First-principles data

the lithium manganese vanadium oxide Li2Mn3VO8 [C2/m] was studied in PET-OMat-S (machine-learned potential), where its atomic volume equals 11 Å^3/atom.
Within PET-MAD-S 1.6 (machine-learned potential), the lanthanum lutetium oxide LaLuO3 [Pnma] is found to have an atomic volume of 14 Å^3/atom.
the potassium chromium fluoride K3CrF7 [P4/mbm] (magnetic ordering: ferromagnetic) was studied in vdW-DF2, where its atomic volume equals 16 Å^3/atom.
cubic pyrochlore Pb2Ta2O7 (3 GPa) was studied in MACE-MPA-0 (machine-learned potential), where its atomic volume equals 14 Å^3/atom.
the strontium ruthenium oxide SrRuO3 [I4/mcm] was studied in PET-OMat-S (machine-learned potential), where its atomic volume equals 12 Å^3/atom. Experiment gives SrRuO3 (Pnma) a volume of 12.08 Å³/atom (diffraction).
Within PET-MAD-S 1.6 (machine-learned potential), PbSnF2I2 [P4mm] is found to have an atomic volume of 27 Å^3/atom.
Within rigid-ion Morse (force field), TiSi2O6 [C222] (at 12 GPa) is found to have an atomic volume of 14 Å^3/atom.
α-B6O was studied in PBEsol+D3(BJ), where its atomic volume equals 7 Å^3/atom. In experiments on it, the volume is 7.34 Å³/atom (diffraction).
the scandium gallium nitride Sc3GaN4 [Cmmm] was studied in MACE-MPA-0+D3(BJ) (machine-learned potential), where its atomic volume equals 11 Å^3/atom.
α-Fe was studied in DFT-PBE, where its atomic volume equals 11 Å^3/atom. Measurements on Fe (Im-3m) find a volume of 11.64 Å³/atom (10 K, diffraction).
Within SevenNet-l3i5+D3(BJ) (machine-learned potential), tetragonal SrZrO3 [I4/mcm] is found to have an atomic volume of 14 Å^3/atom. When SrZrO3 (Pnma) is measured, the volume is 13.79 Å³/atom (diffraction).
Within DFT (r2SCAN), the titanium molybdenum nitride TiMo3N4 [P2/m] ((001) biaxial strain, ε = +0.8%) is found to have an atomic volume of 10 Å^3/atom.